silver(I) sulfide (P4<sub>3</sub>2<sub>1</sub>2), (100) surface plane, slab thickness = 8.9 Å by GGA-PBEsol -> γ<sub>surf</sub> 0.33 J/m²
protactinium dicarbide (I4/mmm), (001) surface plane, slab thickness = 6.1 Å by r2SCAN+SOC -> E<sub>vac</sub> − E<sub>F</sub> 4.01 eV
In2TeSe, sheet by r2SCAN+D3(BJ) (remark: doubtful: it includes the strain energy of another functional's geometry) -> ΔE<sub>f</sub> -0.49 eV per atom
PtSeTe (P3m1), (11-20) surface plane, slab thickness = 9.8 Å by GGA-PBEsol -> average distance from each atom to its closest neighbor 2.496 Å, height difference between the highest and lowest nuclei in the film 7.507 Å, shortest interatomic distance 2.428 Å
copper(II) oxide (P4<sub>2</sub>/mmc) by GGA-PBEsol -> lattice parameter along the a axis 2.905 Å, lattice constant c 5.125 Å, ρ 6.107 g cm⁻³, average distance from each atom to its closest neighbor 1.937 Å, shortest interatomic distance 1.937 Å; vs observed: CuO (C2/c): density = 6.5 g/cm³ (298 K)
MgSc<sub>2</sub>GeO<sub>6</sub> (P2<sub>1</sub>/c), (010) surface plane, slab thickness = 5.3 Å by r²SCAN -> electron affinity χ 2.65 eV
PtNiSi2 (P4mm) by GGA-PBEsol -> ΔE<sub>f</sub> -0.57 eV per atom
GeSc<sub>2</sub>SeTe<sub>3</sub> (Imm2), (010) surface plane, slab thickness = 8.8 Å by GGA-PBE -> electron affinity χ 4.08 eV
MoSSe (Pm), free-standing 2D crystal, N = 2 layers by PBE+D3(BJ) -> cleavage energy E<sub>cl</sub> 0.58 J/m²
CoPtAuCu (Pmm2), (110) surface plane, slab thickness = 6.7 Å by GGA-PBEsol -> E<sub>vac</sub> − E<sub>F</sub> 5.10 eV
IrPtAl<sub>3</sub> (P3m1), (11-20) surface plane, slab thickness = 6.3 Å by MACE-MPA-0 (machine-learned potential) -> γ<sub>surf</sub> 1.44 J/m²
B20 rhodium monogermanide (P2<sub>1</sub>3) by r²SCAN -> average volume per atom 14.8 Å3/atom; vs observed: RhGe (Pnma): volume = 15.01 Å³/atom (diffraction)
ordered InSe<sub>0.5</sub>S<sub>0.5</sub> (R3m), As-on-S substitution (As<sub>S</sub>) (site 1 of 2), 1 in every 8 substituted by rVV10 -> energy of substitution 1.65 eV
ordered MoS<sub>1.5</sub>Se<sub>0.5</sub> (C2/m) by PBE+D3(BJ) -> average volume per atom 17.9 Å3/atom
Cd<sub>2</sub>ZnS<sub>3</sub> (C2), (100) surface plane, slab thickness = 18.0 Å by r²SCAN -> calculated lowest direct bandgap 2.035 eV
scheelite-type strontium molybdate(VI), neutral vacancy on the Sr sublattice (V<sub>Sr</sub>), cell size N<sub>atoms</sub> = 24 by GGA-PBE -> mean outward displacement of first-shell atoms from the defect site 0.116 Å, maximum host-atom displacement 0.328 Å
TaNbC (P3m1) by PET-OMat-S (machine-learned potential) (remark: without LO-TO splitting) -> top zone-centre optical mode 630 cm-1
GaAl<sub>2</sub>As<sub>3</sub> (Imm2), (100) surface plane, slab thickness = 12.1 Å by PET-OMat-S (machine-learned potential) -> γ<sub>surf</sub> 0.67 J/m²
ordered Zr<sub>0.5</sub>Ti<sub>0.5</sub>Si<sub>2</sub> (F222), neutral C in an interstitial position (C<sub>i</sub>), cell size N<sub>atoms</sub> = 36 by GGA-PBE -> maximum host-atom displacement 0.285 Å
dimagnesium silicate (Pbam), (010) surface plane, slab thickness = 4.4 Å by GGA-PBEsol -> calculated lowest direct bandgap 2.826 eV; vs observed: bulk Mg2SiO4 (forsterite, Pnma): band gap = 8.7 eV (300 K, normal-incidence specular reflectance)
NbMn (Cmmm), (010) surface plane, slab thickness = 11.1 Å by DFT-LDA (remark: doubtful) -> E<sub>vac</sub> − E<sub>F</sub> 4.28 eV
ordered Cd<sub>0.5</sub>Hg<sub>0.5</sub>S (Pmn2<sub>1</sub>), (100) surface plane, slab thickness = 4.2 Å by GGA-PBEsol -> ionisation energy 5.90 eV
W2MoS4Se2, Fe substituting for W (next to 6 S) in a sheet, 16.7% Fe by r²SCAN -> electron affinity χ 4.85 eV
Sn<sub>2</sub>GeSi<sub>21</sub> (Cmm2) by PET-MAD-S 1.6 (machine-learned potential) -> Voigt–Reuss–Hill shear modulus 39.45 GPa, Young's modulus E in the Hill approximation 100.8 GPa, highest Γ-point phonon frequency of the simulation cell 502.3 cm-1, E<sub>mix</sub> (ref. GeSi<sub>7</sub> and SnSi<sub>7</sub>, both Cmm2) 3.402 meV atom⁻¹, VRH Poisson's ratio 0.277, empirical-model Hv 5.957 GPa